Simulation summary

We ran r2SCAN+SOC on Ga2SrBaGe2 (P4mm) and found that its DOS within ~0.2 eV of EF is 0.313 states/eV per atom.
We ran PBEsol+SOC on Cd3MgO4 (Pmmm) and found that its DOS within ~0.2 eV of EF is 0.089 states/eV per atom.
We ran DFT (PBEsol) on PbCdF6 (R-3) (in the ZnPbF6 lattice) (remark: without LO-TO splitting) and found that its highest optical phonon frequency at Γ is 530 cm-1.
We ran RS-DDH+SOC on Ti2Ba3O7 (Fmm2) (ε_[010] = -0.75%, uniaxial) and found that its calculated bandgap is 4.31 eV.
When AuPd4Fe (Pmmm) is calculated with DFT (r2SCAN), the mean atomic volume is 15.0 Å3/atom.
We ran WC on Ba2C2Te (C2/m) and found that its hole effective mass (harmonic mean over directions) is 0.609 m_e.
When InSc2YN4 (I-4m2) (biaxially strained by -1.6% in the (001) plane) is calculated with DFT (r2SCAN), the mean atomic volume is 12.4 Å3/atom.
When CaBi2ZrO6 (R-3) is calculated with SCAN+rVV10, the mean atomic volume is 15.1 Å3/atom.
When Y3AsTe2 (P-3m1) (+1.5% biaxial strain in the (0001) plane, other dimensions held) is calculated with HISS+SOC, the calculated bandgap is 0.00 eV.
When unstrained BaZrO3 (cubic perovskite, Pm-3m) is measured, the highest zone-centre phonon is 516 cm⁻¹ (single crystal, infrared reflectivity with Kramers-Kronig analysis). We ran SG4 on cubic barium zirconate (+1.5% shear, axes [110] and [001]) (remark: without LO-TO splitting) and found that its highest optical phonon frequency at Γ is 509 cm-1.
When SnPt7 (Fm-3m) is calculated with hybrid DFT (HSE06) (remark: without LO-TO splitting), the highest optical phonon frequency at Γ is 190 cm-1.
We ran hybrid DFT (HSE06) on Hf3Ba4O10 (I4/mmm) (+2.25% shear, axes [100] and [001]) and found that its calculated minimum direct band gap is 5.263 eV, its strain energy per atom is 1.619 meV atom⁻¹ and its shear stress is 1.493 GPa.
When TaNbPt2S6Se2 (Cm) (-3% biaxial strain in the (001) plane) is calculated with r2SCAN+D3(BJ), the mean atomic volume is 18.7 Å3/atom.
We ran DFT (PBEsol) on Ag2PbS2Te (Imm2) and found that its minimum optical phonon frequency ω_min at the Γ point (imaginary modes negative) is 28.50 cm-1.
When unstrained MgO (rocksalt, Fm-3m) is measured, the electron mobility is 10 cm²/(V s) (300 K, Hall mobility). We ran PBEsol on HSE06 bands with spin–orbit coupling on MgO (magnesium oxide) (ε_[111] = +0.75%, uniaxial) and found that its orientation-averaged electron mobility at room temperature is 312.4 cm²/Vs, its electron mobility along the stress direction at room temperature is 312.3 cm²/Vs and its electron mobility μe at room temperature averaged over directions normal to the stress axis is 312.4 cm²/Vs.
We ran DFT (r2SCAN) on Al3InSb4 (P-43m) and found that its crystallographic density Dx is 4.595 g/cm³, its mean NN distance is 2.702 Å, its lattice parameter a is 6.272 Å and its mean distance between the antimony site and the 4 closest atoms is 2.717 Å.
When NiZrHfS4 (Cm) is calculated with DFT (PBEsol), the formation energy per atom is -1.44 eV atom⁻¹.
We ran hybrid DFT (HSE06) on Sr6Te3S2Se (C2) (remark: doubtful) and found that its conduction-band effective mass is 0.38 m_e.
We ran optB88-vdW+SOC on WPtNi (P4/nmm) and found that its DOS within ~0.2 eV of EF is 1.130 states/eV per atom, its maximum local spin moment is 0.475 Bohr magnetons and its largest single-atom μ_orb (magnitude) is 0.035 Bohr magnetons.
We ran vdW-DF-cx on ZnCaO2 (P3_121) and found that its conduction-band effective mass is 0.38 m_e.
When RhPtB2 (I-4m2) is calculated with DFT (PBEsol), the mean atomic volume is 13.2 Å3/atom.
We ran DFT (LDA) on ZnN6 (C2) (-2.4% biaxial strain in the (001) plane) and found that its calculated bandgap is 3.35 eV.
When SnSi5 (P3m1) (biaxially strained by +1.5% in the (0001) plane) is calculated with DFT (r2SCAN), the calculated minimum direct band gap is 0.557 eV.
When Cd4Al3GaAs4O4 (P1) (on the lattice of Mg4Al3GaAs4O4) is calculated with DD-r2SCANH+SOC, the calculated minimum direct band gap is 1.680 eV.
When unstrained LiTaO3 (R3c) is measured, the band gap is 4.5 eV (UV absorption edge). When ferroelectric LiTaO3 (R3c) (+1.6% biaxial strain in the (10-10) plane, other dimensions held) is calculated with SCAN0, the calculated bandgap is 6.28 eV.
We ran MS2 on Ge3Sn5 (P-43m) and found that its DOS within ~0.2 eV of EF is 0.043 states/eV per atom.
We ran PET-OMAD-S (machine-learned potential) on GaInCu2S4 (I-4) (ε_[110] = +0.75%, uniaxial) (remark: without LO-TO splitting) and found that its highest optical phonon frequency at Γ is 333 cm-1.
We ran PET-MAD-S 1.6 (machine-learned potential) on Ag2BaBr8 (I422) (ε_[110] = +2%, uniaxial) (remark: doubtful: it relaxed to a cell whose proportions differ from the given one's by over 8%; without LO-TO splitting) and found that its highest optical phonon frequency at Γ is 248 cm-1.
We ran DFT (r2SCAN) on Pt2Si (diplatinum silicide) (P-62m) and found that its DOS within ~0.2 eV of EF is 0.197 states/eV per atom.
When BaB2GeO6 (R-3) (ε_[0001] = -1.5%, uniaxial) is calculated with r2SCAN+D3(BJ), the calculated bandgap is 4.91 eV.
We ran HISS on ZrLuYP3 (Cmcm) and found that its mean atomic volume is 20.4 Å3/atom.
When AlInF4 (C2/c) is calculated with DFT (r2SCAN), the average distance between Al and its 6 nearest neighbours is 1.815 Å.